DFT results

SrIn2Se4 (space group I422) by r²SCAN+rVV10 → volumetric mass density 5.20 g/cm^3, energy relative to the most stable decomposition products 43 meV/atom, E_coh 3.74 eV/atom
double perovskite ReLa2LiO6 by r2SCAN → total magnetic moment per atom 0.00 Bohr magnetons per atom
VNa3O4 (space group Pmn2_1), spin-unpolarized by r²SCAN+U → formation energy from the elements -2.29 eV/atom; vs lab value: VNa3O4 (phase not stated): formation enthalpy -1768 kJ/mol (298 K)
Ni2O3 (space group R-3c) by r²SCAN+U → largest local moment 1.17 μB, magnetization 0.51 T, absolute value of the spin polarization at EF 100 %, min(E_non-FM) − EFM 47.8 meV per magnetic atom
Li2Ag2TiS4 (space group I-42m) by HSE06 → formation energy from the elements -1.05 eV/atom
cation-ordered orthorhombic TiZnN2 by r2SCAN → volumetric mass density 4.90 g/cm^3, E_coh 5.00 eV/atom
Si(BO3)Cl (space group P-3) by vdW-DF-cx → E_exf 12.5 meV Å⁻²
Cu2SiSe3 (space group Cc) by HSE06 → formation energy from the elements -0.43 eV/atom
Ni2Na2Rb3F12 (space group Cm) by r²SCAN+U (remark: the magnetic order is undecided) → total magnetic moment per atom 0.05 Bohr magnetons per atom
ScHgKO3 (space group P-1) by r2SCAN → mean atomic volume 15.7 Å^3/atom
AlInBr4 (space group I4_1/a) by r²SCAN+rVV10 → total magnetic moment per atom 0.00 Bohr magnetons per atom
RbF·2H2O (space group Ama2) by r²SCAN+rVV10 → calculated VBM–CBM gap 6.01 eV
Y3Gd2P4 (space group P-3m1) by r²SCAN+rVV10 → mean atomic volume 24.4 Å^3/atom
CdHgSrF6 (space group P-6) by HSE06 → calculated direct band gap 4.95 eV
Zn3Rh2La (space group P6/mmm) by r2SCAN → volumetric mass density 8.58 g/cm^3, E_coh 3.78 eV/atom, density of states at the Fermi level 0.49 per eV per atom
Hf3SrO4N2 (space group P1) by HSE06 → calculated VBM–CBM gap 4.88 eV
InCsBr4 (space group I4_1/a) by PBE → total magnetic moment per atom 0.00 Bohr magnetons per atom
Hf7O8N4 (space group P-1) by r²SCAN+rVV10 → mean atomic volume 11.9 Å^3/atom
AuYGe (space group P-6m2) by r2SCAN → volumetric mass density 9.51 g/cm^3, energy relative to the most stable decomposition products 23 meV/atom, E_coh 4.70 eV/atom, density of states at the Fermi level 0.14 per eV per atom
PbCsCl3 (space group P6_3mc) by r²SCAN+rVV10 → total magnetic moment per atom 0.00 Bohr magnetons per atom
Li2B4O7 (space group I41cd) by r2SCAN → volumetric mass density 2.41 g/cm^3, energy relative to the most stable decomposition products 1 meV/atom, E_coh 6.27 eV/atom; vs lab value: density 2.44 g/cm³ (single crystal)
FeAgRb2F6 (space group Fm-3m) by r2SCAN → volumetric mass density 4.59 g/cm^3, E_coh 4.00 eV/atom
BaPtAs (space group P63/mmc) by r2SCAN → shear modulus of elasticity 30 GPa, Young's modulus 80 GPa
cubic FeKRb2F6, bands: r2scan by constrained RPA (on r²SCAN's bands without spin) → U_cRPA (frontier d bands) 6.9 eV, on-site exchange interaction J of the frontier d bands in the constrained random-phase approximation 0.55 eV, cRPA U/W ratio of the frontier d bands 2.68, ratio of the intersite electron-transfer energy cost to the hopping-induced orbital broadening 58.32
U2MnO2Te2 (space group P-4m2) by r²SCAN+rVV10 → largest local moment 4.15 μB, magnetization 0.00 T, min(E_non-FM) − EFM -55 meV per magnetic atom
Al16Ir7Hf6 (space group Fm-3m) by r2SCAN → volumetric mass density 10.33 g/cm^3, energy relative to the most stable decomposition products 0 meV/atom, E_coh 5.92 eV/atom, density of states at the Fermi level 0.52 per eV per atom
Pd2CsP2 (space group Cmcm) by r²SCAN+rVV10 → formation energy from the elements -0.59 eV/atom
HoScO3 (space group Cmcm) by HSE06 (remark: 4f levels left out) → calculated VBM–CBM gap 3.82 eV; vs lab value: HoScO3 (Pnma): band gap 5.95 eV (film, ellipsometry)
In2CaBa4Sb (space group I4/mcm) by PBEsol → mean atomic volume 38.3 Å^3/atom
Bi4TeS2 (space group R3m) by PBEsol → volumetric mass density 8.33 g/cm^3, density of states at the Fermi level 0.04 per eV per atom; vs lab value: Bi4TeS2 (joséite, R-3m): density 8.18 g/cm³ (measured on natural mineral)
CoLi2OS (space group P4/mmm) by r2SCAN → total magnetic moment per atom 0.00 Bohr magnetons per atom
Tc2UPa (space group Fm-3m) by PBE → formation energy from the elements -0.02 eV/atom